Calculated properties

## TaNbPd10 (C2/m)
GGA-PBEsol results
elastic Debye temperature θ_D: 362.4 K

## monoclinic Au₂N₂C₂SO (Pm), biaxially strained by +2% in the (001) plane
rVV10 results
V/N: 18.4 Å^3/atom

## orthorhombic Ru-Rh compound RuRh₂ (Immm)
MACE-MPA-0 (machine-learned potential) results
formation enthalpy: 0.03 eV/atom

## cubic Sr₃GeO₅ (P4̄3m), external pressure of 5 GPa
GGA-PBEsol results
remark: without LO-TO splitting
top zone-centre optical mode: 766 cm^-1

## Mg4SSe3 (Cm)
r²SCAN+rVV10 results
computed lowest direct bandgap: 3.328 eV

## tetragonal CaZn₂SSe₂ (I4̄m2)
HSE06 hybrid DFT results
crystallographic density D_x: 3.918 g/cm^3
mean distance to the closest neighbouring atom: 2.494 angstrom
unit-cell parameter a: 4.104 angstrom
c-axis length: 18.16 angstrom
mean bond length between the Ca site and its 4 nearest neighbours: 2.794 angstrom

## anticotunnite dilithium oxide, ε_[010] = +1%, uniaxial
r²SCAN+D4 results
lowest ω_opt(Γ) (< 0 if imaginary): 159.5 cm^-1
ε_∞ (isotropic average): 2.865
polarization-averaged long-wavelength refractive index: 1.693
measured: unstrained Li2O (Fm-3m): electronic permittivity 2.68 (infrared reflectivity), refractive index 1.644 (at 589 nm, handbook value)

## monoclinic scandium bismuth sulfide ScBiS₂ (C2/c), ε_[010] = -1.6%, uniaxial
GGA-PBEsol results
remark: doubtful
energy difference ΔE with respect to the unstrained lattice: 1.256 meV atom⁻¹

## monoclinic Al₄N₃P (Pm), biaxially strained by +3% in the (001) plane
HSE06 hybrid DFT results
lowest ω_opt(Γ) (< 0 if imaginary): 175.0 cm^-1

## InGaAl2O6 (R3m)
r²SCAN+D3(BJ) results
V/N: 10.2 Å^3/atom

## monoclinic Ag₂Cd₂I₃Cl₃ (Cm)
r2SCAN meta-GGA results
v_t (polycrystal): 0.974 km s⁻¹
elastic Debye temperature θ_D: 105.0 K

## orthorhombic PtPdGeSi (Pmn2₁)
vdW-DF-C09 results
remark: doubtful: it includes the strain energy of another functional's geometry
formation enthalpy: -0.53 eV/atom

## orthorhombic Au-Cu compound AuCu (Pmma)
r2SCAN meta-GGA results
formation enthalpy: -0.05 eV/atom
measured: AuCu (P4/mmm): formation enthalpy -18 kJ/mol (at 320 K, by liquid tin solution calorimetry)

## monoclinic Ga₃AlAsSb₃ (Cm)
PBEsol+D3(BJ) results
remark: doubtful: it includes the strain energy of another functional's geometry
formation enthalpy: -0.10 eV/atom

## PtS (P42/mmc), +2% uniaxial strain along [100], other dimensions held
r2SCAN meta-GGA results
energy difference ΔE with respect to the unstrained lattice: 4.867 meV atom⁻¹
uniaxial stress σ (positive in tension): 4.114 GPa

## trigonal Mg-Au-Ag-Al compound MgAu₂AgAl₂ (P3̄m1)
r2SCAN meta-GGA results
c-axis resistivity–mean free path product: 12.46 10⁻¹⁶ Ω m²

## tetragonal Hf-Ti-Au compound HfTiAu₂ (P4mm), under biaxial strain of -2.25% in the (001) plane, other dimensions fixed
r2SCAN meta-GGA results
average DOS within approximately ±0.2 eV of the Fermi level: 0.467 states/eV per atom
average Fermi velocity: 4.753 10⁵ m/s
energy difference ΔE with respect to the unstrained lattice: 20.16 meV atom⁻¹
mean in-plane stress σ_∥ (positive = tensile): -8.444 GPa

## tetragonal magnesium yttrium scandium nitride MgY₂ScN (P4/mmm)
HISS results
lowest ω_opt(Γ) (< 0 if imaginary): 118.5 cm^-1

## orthorhombic titanium molybdenum carbide TiMoC (Pmn2₁)
GGA-PBEsol results
V/N: 12.2 Å^3/atom

## Mn3MoRu2 (P4/mmm)
GGA-PBEsol results
remark: doubtful
lowest ω_opt(Γ) (< 0 if imaginary): 122.5 cm^-1

## C38-type manganese aluminum germanide, ε_[001] = +1%, uniaxial
r²SCAN-L results
magnetization M: 0.72 μB/atom
measured: unstrained MnAlGe (Cu2Sb type, P4/nmm): saturation moment per atom 0.567 μB (spontaneous moment)

## orthorhombic In₂GaBAs₄ (Pmm2)
PET-OMAD-S (machine-learned potential) results
V/N: 22.7 Å^3/atom

## trigonal calcium aluminum selenide Ca₂Al₂Se₅ (P3̄m1)
MACE-MPA-0+D3(BJ) (machine-learned potential) results
remark: without LO-TO splitting
top zone-centre optical mode: 446 cm^-1

## cubic NiSiP (F4̄3m)
GGA-PBEsol results
average DOS within approximately ±0.2 eV of the Fermi level: 0.584 states/eV per atom
average Fermi velocity: 5.277 10⁵ m/s
directionally averaged bare plasma frequency: 6.098 eV
ρ × λ (directional average): 8.153 10⁻¹⁶ Ω m²

## orthorhombic Ti-Au compound TiAu₃ (Fmmm)
HSE06 hybrid DFT results
V/N: 16.9 Å^3/atom

## trigonal sodium scandium manganese chloride NaScMnCl₆ (P312)
TASK results
magnetization M: 0.56 μB/atom

## orthorhombic hafnium zirconate (Pmn2₁), uniaxial strain ∥ [100]: +3%, transverse dimensions constant
r2SCAN meta-GGA results
lowest ω_opt(Γ) (< 0 if imaginary): 78.32 cm^-1
ε_∞ (isotropic average): 5.523
polarization-averaged long-wavelength refractive index: 2.350

## orthorhombic Cd₃Se₂Te (Imm2)
HSE06 hybrid DFT results
computed lowest direct bandgap: 1.297 eV

## trigonal tantalum tungsten titanium carbide TaWTi₂C₄ (P3m1)
AM05 results
remark: doubtful: it includes the strain energy of another functional's geometry
formation enthalpy: -0.19 eV/atom

## LaCuAl6 (P4/mmm)
HSE06 hybrid DFT results
computed energy band gap: 0.00 eV

## beta-tellurium(VI) oxide, ε_[0001] = +3%, uniaxial
M06-SX results
computed energy band gap: 3.14 eV
measured: unstrained TeO3 (R-3c): optical gap 3.1 eV (at an unstated temperature, by diffuse reflectance)

## orthorhombic Ga₂AlPSb₂ (Imm2), lattice fixed to that of Ga₂AlPAs₂
HSE06 hybrid DFT results
computed lowest direct bandgap: 0.962 eV